Simulation summary

Formula	Space group	System	experiment	Theory	Remark	Result
NbPdSi (110) surface	Pnma	9.7 Å film	-	HSE06	-	DOS within ~0.2 eV of EF 0.457 states/eV per atom
SrScHfPt2	I-4m2	-	-	optB86b-vdW	-	DOS within ~0.2 eV of EF 0.878 states/eV per atom
TaNbVW	-	thin (110)-oriented layer, about 11 Å thick, with Mo for the outermost Nb	-	HSE12s	-	electron work function 4.7 eV
Zr2MnCu	P4/mmm	substitutional rhenium impurity at the manganese site (Re(Mn)), 1 in 8	-	PBEsol	-	cell parameter a 3.197 Å; unit-cell edge length c 6.387 Å; ⟨d⟩ from the doped site to its 8 NNs 2.766 Å; change in cell volume per atom 0.891 %
CsO3	P21/c	(001) surface, 7.7 Å film	-	r2SCAN	-	computed direct band gap 0.737 eV
Na2HOBr	P21/m	-	-	r2SCAN+D4	-	formation enthalpy -1.7 eV/atom
Bi2AsS2	C2/m	-	-	r2SCAN	-	V/N 27 Å^3/atom
Ni5PdFe2	I4/mmm	-	-	PBEsol	-	K0 218 GPa
B19 VPt (001) surface	-	19.0 Å film	-	rev-vdW-DF2	-	DOS within ~0.2 eV of EF 1.107 states/eV per atom
SiP	P-3m1	-	SiP (Cmc21): band gap 1.71 eV	HSE06+D3(BJ)	-	computed max. energy gap near EF 0.995 eV; computed highest occupied to lowest unoccupied eigenvalue gap 0.995 eV
Ti2CoIrGe2	Pmc21	-	-	HSE06	-	computed band gap Eg 0.0 eV
Ba8Pt5	Amm2	neutral vacancy on the barium sublattice (V(Ba)) (4-fold site), 26-atom cell	-	PBEsol	-	DOS within ~0.4 eV of EF 0.597 states/eV per atom
Y2Au2Zn2Hg	C2/m	-	-	PBEsol	-	V/N 20 Å^3/atom
Ge3Sb2Se2Te4	Cm	neutral selenium antisite on the antimony site (Se(Sb)) (site 2 of 2), 33-atom cell, from the pure elements	-	SG4	doubtful: it includes the strain energy of another functional's geometry	formation energy E_f 1.0 eV
MgNi2Si2	I4/mmm	-	-	MACE-MPA-0 (machine-learned potential)	-	modulus of rigidity (Hill average) 25.06 GPa; Young's modulus (Voigt–Reuss–Hill average) 69.79 GPa; second-order elastic constant C11 151.2 GPa; second-order elastic constant C12 69.43 GPa; second-order elastic constant C13 93.08 GPa; second-order elastic constant C33 170.2 GPa
TaNb2VC2	P3m1	(11-20) surface, 9.2 Å film	-	r2SCAN	-	γ_surf 3.3 J/m^2
TiCrN	P4/nmm	-	-	PBEsol	-	formation enthalpy -1.3 eV/atom
GaAl2P3 (110) surface	C2221	5.2 Å film	-	HSE06	-	γ_surf 1.1 J/m^2
Pt5Se6Te4	P-1	neutral vacancy on the platinum sublattice (V(Pt)) (next to 6 Te), 30-atom cell	-	LDA	-	DOS within ~0.4 eV of EF 0.370 states/eV per atom
ScTe2 (100) surface	Immm	11.7 Å film	-	HISS	doubtful	DOS within ~0.2 eV of EF 0.301 states/eV per atom
Ca4Cd3CuO8	I4/mmm	-	-	MACE-MPA-0 (machine-learned potential)	-	highest zone-center phonon frequency of the computed cell 649.6 cm-1
CrHfCN	P3m1	neutral hafnium antisite on the chromium site (Hf(Cr)) (site 1 of 3), 48-atom cell	-	HSE06	-	total spin moment ms of the cell 31.3 μB; largest atomic spin magnetic moment 2.906 μB
LaCrF6 (001) surface	Fm-3m	12.6 Å film	-	TASK	-	magnetic moment per atom 0.4 μ_B/atom
Ba2Sb2O7	Cmcm	-	-	MACE-MPA-0 (machine-learned potential)	-	modulus of rigidity (Hill average) 41.41 GPa; Young's modulus (Voigt–Reuss–Hill average) 109.5 GPa; highest zone-center phonon frequency of the computed cell 716.5 cm-1; Poisson's ratio (Hill) 0.322; longitudinal sound speed in the polycrystalline material 5.150 km/s; transverse sound velocity vt of the polycrystalline aggregate 2.637 km/s
RbMgSb	P4/nmm	neutral vacancy on the magnesium sublattice (V(Mg)), 48-atom cell	-	r2SCAN+D3(BJ)-ATM	doubtful: the moment doesn't fit the electron count, so bands are partly filled on this k-mesh	total spin moment ms of the cell 1.893 μB; largest atomic spin magnetic moment 0.188 μB
VCrCl4I2	C2/m	-	-	LDA	not the ground state; doubtful: the cell and its end members may not have kept one structure	E_mix (ref. VCl2I and CrCl2I, both Cmcm) 8.902 meV/atom
D019 WIr3	-	neutral vacancy on the iridium sublattice (V(Ir)), 24-atom cell	-	r2SCAN	-	DOS within ~0.4 eV of EF 0.538 states/eV per atom
Ba3GaO5	I4/mcm	neutral Ba vacancy (8-fold site), 36-atom cell	-	r2SCAN	-	DOS within ~0.4 eV of EF 1.142 states/eV per atom
Y4Au3Zn	Pmm2	neutral yttrium antisite on the gold site (Y(Au)) (site 2 of 3), 32-atom cell	-	r2SCAN+SOC	-	DOS within ~0.4 eV of EF 0.788 states/eV per atom
CsUCuS3	Cmcm	-	-	PBEsol	-	DOS within ~0.4 eV of EF 0.960 states/eV per atom; spin polarization near EF 96.86 %; largest atomic spin magnetic moment 1.763 μB
SnGeO3	P21/c	2D form, 2 layers	-	r2SCAN+rVV10	-	computed band gap Eg 2.5 eV
VMoNi12Ga2	I4/mmm	-	-	PET-OMat-S (machine-learned potential)	-	modulus of rigidity (Hill average) 91.96 GPa; Young's modulus (Voigt–Reuss–Hill average) 238.2 GPa; second-order elastic constant C11 333.2 GPa; second-order elastic constant C12 98.33 GPa; second-order elastic constant C13 152.4 GPa; second-order elastic constant C33 273.0 GPa